Calculated properties

Crystal & Space group & Case & Method & Volume [A^3/atom] & observed \\
\hline
beta-copper(I) chloride & - & - & PET-OMat-S (machine-learned potential) & 19.7 & volume 21.25 Å³/atom (diffraction) \\
CoCu$_{3}$Ni$_{2}$ & Pmmm, no. 47 & - & PBE & 11.4 & - \\
CoSe$_{4}$V$_{2}$ & C2/m, no. 12 & uniaxial strain ε = -1% along [100] & LDA & 15.8 & - \\
Cu$_{3}$Sn & P6$_{3}$/mmc, no. 194 & uniaxial strain ε = -1.5% along [1$\bar{1}$00] & MACE-MPA-0 (machine-learned potential) & 14.4 & unstrained Cu3Sn (Cmcm): volume 14.29 Å³/atom (293 K, diffraction) \\